Computed values

Calculations on Al2AsGaP2 [P3m1] with PBE+D3(BJ) yield a formation energy of -0.50 eV atom⁻¹.
Calculations on niobium chromium nitride (Nb3Cr2N5) [C2/m] with PBE yield a volume per atom of 10.1 Å3/atom.
With PBEsol, we obtain for Ba2InNbO6 (barium indium niobate) [P4/mmm] (remark: without LO-TO splitting) a maximum zone-center phonon frequency (no LO-TO splitting) of 722 cm⁻¹.
Calculations on a 2D sheet of ordered AlTe0.5Se0.5 with PET-OMat-S (machine-learned potential) yield a mean in-plane stiffness (2D Young's modulus) of 48.95 N/m.
Calculations on zirconium tantalum aluminum carbide (ZrTa8AlC6) [P-6m2] with LDA yield a mean density of states in a window of roughly ±0.4 eV centred on E_F of 0.381 states/eV per atom.
Calculations on chalcopyrite copper aluminum selenide with PBE yield an electron band mass of 0.11 m_0.
Calculations on a 2D sheet of vanadium niobium oxide (VNbO4) with PBEsol yield a mean density of states in a window of roughly ±0.2 eV centred on E_F of 0.597 states/eV per atom.
Calculations on SrHfO3 [Cmcm] with PBE yield a longest O–neighbour distance in the first coordination sphere of 2.091 angstrom.
Calculations on Ba2ZrTiO6 [P4/mmm] (+3% uniaxial strain along [110]) with PBEsol yield a cell parameter a of 5.824 angstrom, a cell parameter along the c axis of 4.076 angstrom, a volumetric mass density of 6.126 g/cm³, an average nearest-neighbor distance ⟨d_NN⟩ of 2.181 angstrom, a shortest Ti–X distance (X in the first shell) of 1.956 angstrom and a longest Ti–neighbour distance in the first coordination sphere of 2.043 angstrom.
With PBEsol, we obtain for hafnium molybdenum chromium nitride (Hf3Mo2CrN6) [P3m1] (+1% [11-20] uniaxial strain) (remark: not the ground state) a computed energy band gap of 0.00 eV.
Calculations on Ge2N4Si [P21/m] (+1.5% isotropic strain within the (001) plane) with PBE0@PBE yield a computed smallest valence-to-conduction band gap at the same k-point of 5.084 eV.
Calculations on europium silver arsenide (EuAgAs) [P63/mmc] with PBE yield a volume per atom of 23.8 Å3/atom. In experiments on it, the volume is 23.86 Å³/atom (diffraction).